Crystal, Symmetry, Case, Functional, Remark, Result, measured
SnP (tin monophosphide), P-3m1, -, revTPSS, -, density of states within about 0.4 eV of the Fermi level 0.227 states/eV per atom, -
InAlAsSb, Pmm2, -, B3LYP, -, calculated band gap 1.00 eV, -
NbS2 (niobium(IV) sulfide), -, "sheet, 2L, parallel orientation, S eclipsing S", PBE+D3(BJ), -, work function 6.10 eV, -
NiPdSi2, P2_1/m, -, MACE-MPA-0 (machine-learned potential), -, shear modulus (Hill average) 66.46 GPa; Young's modulus (Hill average) 174.9 GPa; highest zone-centre vibration of the computed cell 352.3 cm⁻¹, -
NbWCN, Pmm2, -, AM05, doubtful: it includes the strain energy of another functional's geometry, formation energy -0.71 eV per atom, -
Li2SrTa2O7, I4/mmm, -, GGA-PBEsol, -, volume 11.8 Å³ per atom, volume = 11.83 Å³/atom (diffraction)
Ti4AlInN2, P-6m2, 1 + 1 superlattice, rSCAN, -, density of states within about 0.4 eV of the Fermi level 0.457 states/eV per atom, -
AlGaNP, Pc, 2 + 2 superlattice, GGA-PBE, -, density of states within about 0.4 eV of the Fermi level 0.070 states/eV per atom, -
MoSe2 (molybdenum(IV) selenide), -, "sheet, 180°-twisted bilayer with Se in the hollow position", DFT-LDA, -, binding energy of the two layers 0.163 J/m², -
ordered InSb0.75P0.25, P-43m, -, DFT-LDA, -, formation energy -0.08 eV per atom, -
Ag2Cu4SnAu, P3m1, 1:1 superlattice, GGA-PBEsol, -, volume 15.4 Å³ per atom, -
Hf2ZrCBN, Pm, 1:1 superlattice, r²SCAN, -, density of states within about 0.4 eV of the Fermi level 0.158 states/eV per atom, -
LaBiTe2F2, P3m1, 1:1 superlattice, GGA-PBEsol, -, calculated band gap 0.94 eV, -
NiCuAl, I4mm, -, SCAN, doubtful: it includes the strain energy of another functional's geometry, formation energy -0.41 eV per atom, -
ordered Sn0.5Si0.5C, P-4m2, -, HSE06@PBE, -, calculated band gap 1.93 eV, -
Cu3RhN, Pm-3m, -, DFT-LDA, -, magnetic moment 0.00 μB per atom, -
ordered NiSb0.5As0.5, P-6m2, -, PET-OMat-S (machine-learned potential), -, formation energy -0.24 eV per atom, -
CuCoNiGe2, Pm, 2 + 2 superlattice, SevenNet-l3i5 (machine-learned potential), -, bulk modulus 152 GPa, -
ordered Si0.5Ge0.5C3, P-4m2, 1:1 superlattice, GFN1-xTB (tight binding), -, elastic constant C33 614.2 GPa; elastic constant C44 250.8 GPa; Poisson's ratio (Hill average) 0.219; Vickers hardness (empirical estimate) 31.62 GPa; longitudinal speed of sound in a polycrystal 11.69 km/s; transverse speed of sound in a polycrystal 7.011 km/s, -
SnS2 (stannic sulfide), -, sheet, r2SCAN+D3(BJ), -, ionization energy 7.09 eV, -
ordered Sr0.5Ca0.5, Pmmm, 3:3 superlattice, GGA-PBEsol, -, mean distance from Sr to its 12 nearest neighbours 4.078 Å, -
Sb2Se2Te, -, "sheet, parallel bilayer, Se-on-Te stacking", DFT-LDA, doubtful, ionization energy 4.76 eV, -
AlGaAs2, P3m1, 3 + 3 superlattice, SevenNet-0+D3(BJ) (machine-learned potential), -, volume 22.9 Å³ per atom, -
InAlAsP, Pmm2, -, GGA-PBE, -, electron effective mass 0.09 electron masses, -
ordered GaTe0.5Se0.5, -, "sheet, 180°-twisted bilayer with Te in the hollow position", r2SCAN+D3(BJ), doubtful, ionization energy 5.72 eV, -
WS2 (tungsten(IV) sulfide), -, "sheet, 2L, parallel orientation, S eclipsing S", PBE+D3(BJ), -, electron affinity 3.82 eV, -
SnSi, R-3m, -, r²SCAN, -, formation energy 0.26 eV per atom, -
ordered In0.5Ga0.5As, P-4m2, -, HSE03, -, calculated band gap 0.61 eV, "In0.5Ga0.5As (alloy, F-43m): band gap = 0.81 eV"
Sr2ZrTiO6, P4/mmm, 1 + 1 superlattice, GW (G₀W₀@PBE), -, calculated band gap 3.51 eV, -
Bi2S3 (bismuth sulphide), -, sheet, PBE+D3, -, ionization energy 6.53 eV, -
Hf3Zr3C2N2, R32, 1:1 superlattice, MACE-MPA-0 (machine-learned potential), -, elastic constant C44 91.02 GPa; highest zone-centre vibration of the computed cell 535.3 cm⁻¹, -
ordered Si0.75Sn0.25, P3m1, -, HSE, -, calculated band gap 0.46 eV, -